Calculated properties

Li$_2$ZnSiS$_4$ in No. 31 / HSE / calculated band-gap energy 4.09 eV; vs experiment: Li2ZnSiS4 (orthorhombic): band gap 3.9 eV
KSnSb in P63mc / r2SCAN+rVV10 / calculated band-gap energy 0.53 eV; vs experiment: band gap 0.54 eV (powder, diffuse reflectance)
CaPd3P in Pm-3m / GGA-PBEsol / calculated band-gap energy 0.00 eV
BaMg2Pb2 in P4/nmm / r²SCAN / calculated band-gap energy 0.00 eV
β-MnS in No. 216 / r2SCAN+rVV10 / calculated band-gap energy 2.00 eV
KTaO3 in Pm-3m / HSE / calculated band-gap energy 3.58 eV; vs experiment: band gap 3.5 eV (n-type)
KBeVO$_4$ in No. 82 / r²SCAN / calculated band-gap energy 3.88 eV
NaCaGaAs2 in Cmc21 / HSE / calculated band-gap energy 0.86 eV
HAsO2 in Pc / HSE / calculated band-gap energy 5.56 eV
LuRu$_2$In in No. 225 / r²SCAN / calculated band-gap energy 0.00 eV
Sn$_3$TeSe$_5$ in No. 157 / DD-RSH-CAM with spin-orbit coupling / calculated band-gap energy 0.94 eV
In$_2$SnI$_4$ in No. 65 / HSE / calculated band-gap energy 1.31 eV
Sn$_3$NBr$_3$ in No. 174 / DD-RSH-CAM with spin-orbit coupling / calculated band-gap energy 3.51 eV
monoclinic NaSbS2 in C2/c / HSE / calculated band-gap energy 1.21 eV; vs experiment: optical gap 1.73 eV (at room temperature, by diffuse reflectance, on a powder)
Ca$_3$Sb$_5$AsO$_{18}$ in No. 150 / GW (G₀W₀@r2SCAN) / calculated band-gap energy 4.16 eV
alpha-cristobalite GaPO$_4$ / r²SCAN / calculated band-gap energy 5.36 eV; vs experiment: GaPO4 (P3121): band gap 7.1 eV
Na$_2$PtS$_2$ in No. 12 / HSE / calculated band-gap energy 2.04 eV
PdGeS in No. 31 / HSE / calculated band-gap energy 0.00 eV
NaAgF$_2$ in No. 166 / HSE / calculated band-gap energy 3.60 eV
PbBr$_2$ in No. 225 / HSE / calculated band-gap energy 3.63 eV; vs experiment: PbBr2 (Pnma): band gap 4.23 eV (from exciton spectrum)
K$_2$Na$_3$(CN$_2$)$_2$(N$_3$) in No. 12 / r²SCAN / calculated band-gap energy 3.29 eV
ZrBi2 in I4/mcm / r²SCAN / calculated band-gap energy 0.00 eV
KCu2As in P4/nmm / HSE06 with spin-orbit coupling / calculated band-gap energy 1.12 eV
KNbWO$_6$ in No. 8 / r²SCAN / calculated band-gap energy 1.28 eV